Simulation summary

GGA-PBE gives Cd2SbCl [R-3m] a formation energy of -0.29 eV/atom.
GGA-PBEsol predicts that Mn2InP3 [P-6m2] (under an applied pressure of 9 GPa) has a density of states within about 0.2 eV of the Fermi level of 0.791 states/eV per atom.
LDA gives Ta6CN2 [P312] (+1.2% uniaxial strain parallel to [0001]) a mean transverse strain of -0.347 %.
Experiment gives unstrained SnO2 (P42/mnm) a volume of 11.92 Å³/atom (diffraction). PBE+D3(BJ) predicts that rutile tin(IV) oxide [P42/mnm] (+0.8% biaxial strain parallel to (001)) has a volume of 12.5 Å³/atom.
HSE06@PBE predicts that Al5PAs4 [I-4] has a theoretical smallest direct gap of 2.550 eV.
GGA-PBEsol predicts that Cd2Zn3S5 [R3m] (-3% biaxial strain parallel to (11-20)) has a lattice constant c of 47.08 Å, a density of 4.649 g/cm³, a mean distance to the nearest neighbour of 2.330 Å, a shortest distance from Zn to its first shell of neighbours of 2.286 Å, a longest distance from Zn to its first shell of neighbours of 2.362 Å and a strain normal to the (11-20) plane of 3.319 %.
mBJ gives SrFe2HfO6 [R3] (under biaxial strain of +3% in the (0001) plane, other dimensions fixed) a largest spin moment on one atom of 4.046 μB.
GGA-PBEsol predicts that In3Sb [Fm-3m] has a volume of 26.1 Å³/atom.